DFT results

Formula; Symmetry; System; Theory; Calculated band gap Eg [eV]; experiment
maldonite (Au2Bi); -; -; LDA; 0.0; band gap = 0 eV (a metal, no gap)
InAl4Sb5; R3m; -; PBE; 0.6; -
tetragonal Cr1 N5 Ti3 Zr1; #107; -1.6% biaxial strain parallel to (001); HSE06; 0.0; -
Mg2MnVO6; P4/mmm; -; PBE; 0.0; -
w-BN; -; -; GW (G₀W₀@PBE); 6.7; BN (phase not stated): band gap = 6.0 eV
trigonal As2 Bi1 Hf3 Ru3; #143; -; PBE; 0.0; -
ZrSi2N4; P21/m; -; HSE06@PBE; 3.3; -
SiSe2; Ibam; +1.5% biaxial strain in the (100) plane; HSE06@PBE; 2.4; unstrained SiSe2 (phase not stated): band gap = 2.4 eV
monoclinic Hg3 S2 Se2 Zn1; #8; -; HSE03; 0.4; -
MgNi3O4; R-3m; at 3 GPa; PBE; 1.2; -
hexagonal Cu1 Hf5 Sn3; #193; +2% biaxial strain parallel to (0001); WC; 0.0; -
Ge2SbAlS5; -; sheet, +0.8% biaxial strain in its plane; HSE06; 1.0; -